First-principles data

compound & symmetry & system & theory & remark & result & measured \\
\hline
Mn2Ga2S5 (manganese gallium sulfide) & P6_3/mmc & - & hybrid DFT (HSE06) & not the ground state & maximum local spin moment 4.501 Bohr magnetons & - \\
BaPbAg2Te2F2 & P4mm & - & DFT (LDA) & - & calculated band gap Eg 1.0 eV & - \\
germanium oxide & I4/m & - & WC & - & calculated band gap Eg 2.8 eV & GeO2 (rutile, P42/mnm): band gap = 4.68 eV \\
Cu2InAlO4 & P2/m & - & DFT (LDA) & - & electron effective mass m* 0.57 m0 & - \\
ordered HgGa0.5Al0.5Cl2 & Cm & - & PET-OMat-S (machine-learned potential) & without LO-TO splitting & highest Γ-point phonon frequency 471 cm⁻¹ & - \\
NbIrCo & P63/mmc & - & hybrid DFT (HSE06) & - & lowest zone-center optical phonon frequency (negative if imaginary) 123.2 cm⁻¹ & - \\
Cr & Im-3m & -1% biaxial strain in the (001) plane & DFT (PBEsol) & - & atomic volume 11 Å3/atom & unstrained Cr (Im-3m): volume = 11.99 Å³/atom (diffraction) \\
La4AgSe7 & C2/m & - & SevenNet-0 (machine-learned potential) & - & atomic volume 28 Å3/atom & - \\
Sr6SnO8 (strontium tin oxide) & Fm-3m & - & N12 & - & calculated band gap Eg 2.7 eV & - \\
Pb2ZnGe2O7 & P-421m & - & DD-RSH-CAM & - & calculated band gap Eg 4.6 eV & - \\
ordered NaNbSe0.5S2.5 & Cm & at the lattice parameters of Ag2Nb2SeS5 & WC & - & near-Fermi-level density of states (DOS, window half-width ≈ 0.2 eV) 0.208 states/eV per atom & - \\
NbCu2Al intermetallic & P4/mmm & - & hybrid DFT (HSE06) & - & atomic volume 14 Å3/atom & - \\